Computed values

MgCdScGa$_{3}$O$_{8}$ (space group R3m); SevenNet-l3i5 (machine-learned potential); second-order elastic constant C$_{44}$ 47.66 GPa
LuGa2AlO6 (space group R3); MACE-MPA-0 (machine-learned potential); second-order elastic constant C$_{44}$ 74.09 GPa; isotropic Poisson ratio (VRH) 0.305; longitudinal acoustic velocity (polycrystalline average) 6.380 km s⁻¹; S-wave velocity of the polycrystalline material 3.381 km s⁻¹; Debye temperature derived from elastic moduli 515.1 K
β′-CuZn; PBE; second-order elastic constant C$_{44}$ 80.66 GPa; isotropic Poisson ratio (VRH) 0.375 [expt.: C44 82.4 GPa (experiment), Poisson's ratio 0.356 (298 K, adiabatic, Hill average of single-crystal elastic constants, ultrasonic)]
LiInSe$_{2}$ (space group P3m1); PBEsol; second-order elastic constant C$_{44}$ 7.91 GPa; isotropic Poisson ratio (VRH) 0.335; longitudinal acoustic velocity (polycrystalline average) 3.199 km s⁻¹; S-wave velocity of the polycrystalline material 1.593 km s⁻¹; Debye temperature derived from elastic moduli 180.5 K [expt.: LiInSe2 (Pna21): Debye temperature 265 K (calorimetric, adiabatic microcalorimetry from 2 K)]